Calculated properties

Formula & Symmetry & Case & Method & Remark & Result & observed \\
\hline
SnS$_{2}$ & - & nanosheet & HSE06@PBE & - & calculated lowest direct bandgap 2.720 eV & - \\
rock salt SiC & - & - & SCAN & - & N(E) within ~0.2 eV of E$_{F}$ 0.113 states/eV per atom & - \\
hexagonal ZrSiC$_{2}$ & P6$_{3}$mc & -2.25% uniaxial strain along [0001] & HSE06@PBE & - & calculated E$_{g}$ 1.66 eV & - \\
Ta$_{2}$PdS$_{6}$ & - & nanosheet & PBE & - & work function 5.60 eV & - \\
tetragonal Fe & I4/mmm & +1.12% shear strain between [110] and [001] & PBE & - & net spin moment 0.00 Bohr magnetons per atom & Fe (bct, I4/mmm): saturation moment per atom 2.2 μB (40 K, 0.8 nm film on MgO(001), Au capped, polarised neutron reflection) \\
hexagonal CoRh & P$\bar{6}$m2 & on the lattice of CoFe & PBE & doubtful & net spin moment 0.70 Bohr magnetons per atom & - \\
orthorhombic Hf$_{2}$NbVO$_{8}$ & Cmm2 & -3% uniaxial strain along [100], other dimensions held & PBEsol & - & average distance from each atom to its closest neighbor 1.974 Å; distance from oxygen to the closest atom in its first coordination shell 1.933 Å; distance from O to its farthest first-shell neighbor 2.117 Å & - \\
tetragonal ordered Sn$_{0.5}$Ge$_{0.5}$O & P4/nmm & - & HSE06@PBE & - & calculated lowest direct bandgap 2.675 eV & - \\
trigonal InAl$_{2}$Sb$_{3}$ & P3m1 & - & GW (G0W0 from PBE) & - & calculated E$_{g}$ 1.07 eV & - \\
ordered W$_{0.5}$Mo$_{0.5}$O$_{3}$ & - & nanosheet, +1.2% biaxial strain in its plane & PET-OMAD-S (machine-learned potential) & - & E(ε) − E(0) 4.617 meV per atom; mean normal membrane stress (tension positive) 3.466 N/m & - \\
cubic GdB$_{12}$ & Fm$\bar{3}$m & +2% uniaxial strain along [110] & PBEsol & - & volume 8.1 Å³ per atom & - \\
wurtzite MgTe & - & - & PBE & - & incompressibility 34 GPa & - \\
rhombohedral ordered Hf$_{0.5}$Zr$_{0.5}$C & R$\bar{3}$m & +2.25% shear strain between [1-100] and [11-20] & PBE & - & N(E) within ~0.2 eV of E$_{F}$ 0.148 states/eV per atom; E(ε) − E(0) 3.557 meV per atom; shear stress 3.917 GPa & - \\
rhombohedral ordered Ta$_{0.4}$Nb$_{0.6}$N & R$\bar{3}$m & - & r²SCAN+D3(BJ)-ATM & doubtful: it includes the strain energy of another functional's geometry & ΔE$_{f}$ -1.10 eV atom⁻¹ & - \\
tetragonal Ti$_{2}$Ta$_{2}$NbNi$_{5}$ & P4/mmm & on the lattice of Ti2Ta2NbRu5 & PBEsol & - & N(E) within ~0.2 eV of E$_{F}$ 1.470 states/eV per atom & - \\
TiP2S6 & Fdd2 & - & HSE06 & - & calculated E$_{g}$ 2.43 eV & - \\
orthorhombic PtSn$_{4}$ & Ccce & +0.75% biaxial strain in the (001) plane & AM05 & - & N(E) within ~0.2 eV of E$_{F}$ 0.324 states/eV per atom; E(ε) − E(0) 0.899 meV per atom; average in-plane normal stress (+ tensile, − compressive) 0.921 GPa & - \\
AlGa3Sb4 & P-43m & +1.2% uniaxial strain along [111] & PET-MAD-S 1.6+D3(BJ) (machine-learned potential) & - & volume 28.8 Å³ per atom & - \\
orthorhombic ordered CdS$_{0.75}$Te$_{0.25}$ & Amm2 & +2% biaxial strain in the (010) plane & Stillinger-Weber (force field) & - & volume 27.7 Å³ per atom & - \\
tetragonal Ba$_{2}$ZrTiO$_{6}$ & P4/mmm & -2.4% biaxial strain in the (100) plane, other dimensions held & r2SCAN & - & calculated E$_{g}$ 2.76 eV & unstrained Ba2ZrTiO6 (alloy, Pm-3m): band gap 3.3 eV (diffuse reflectance) \\
orthorhombic Ga$_{2}$B$_{3}$P$_{5}$ & Imm2 & -1.2% uniaxial strain along [001] & PBEsol & - & electron band mass 0.36 m_0 & - \\
LiF2H & R-3m & +2% biaxial strain in the (0001) plane & PBE & - & ε$_{⊥}$ (normal to the (0001) plane) -0.555 % & - \\
monoclinic LaAlNb$_{2}$O$_{8}$ & Cm & - & r2SCAN & - & electron band mass 1.27 m_0 & - \\
trigonal Te & P3121 & - & PBE & - & hole conductivity effective mass (directional harmonic mean) 0.116 m_0 & hole mass 0.19 m_e (density-of-states) \\